How well do first-principles methods describe Na2TiGeO5 (P4/nmm)?

### Lattice constant a
| source | value | notes |
|---|---|---|
| r2SCAN | 6.643 Å | calculated |
| HSE06 | 6.641 Å | calculated |
| expt. | 6.658 Å | diffraction |
| expt. | 6.67 Å | single crystal, X-ray diffraction |

### Lattice constant c
| source | value | notes |
|---|---|---|
| r2SCAN | 5.139 Å | calculated |
| HSE06 | 5.171 Å | calculated |
| expt. | 5.56 Å | diffraction |
| expt. | 5.16 Å | single crystal, X-ray diffraction |
| expt. | 5.161 Å | diffraction |

### Density
| source | value | notes |
|---|---|---|
| PBE | 3.46 g/cm³ | calculated |
| r2SCAN | 3.61 g/cm³ | calculated |
| HSE06 | 3.59 g/cm³ | calculated |
| expt. | 3.56 g/cm³ | single crystal, X-ray density, X-ray diffraction |

### Volume
| source | value | notes |
|---|---|---|
| HSE06 | 12.68 Å³/atom | calculated |
| PBE | 13.13 Å³/atom | calculated |
| r2SCAN | 12.6 Å³/atom | calculated |
| expt. | 12.71 Å³/atom | diffraction |
| expt. | 13.74 Å³/atom | diffraction |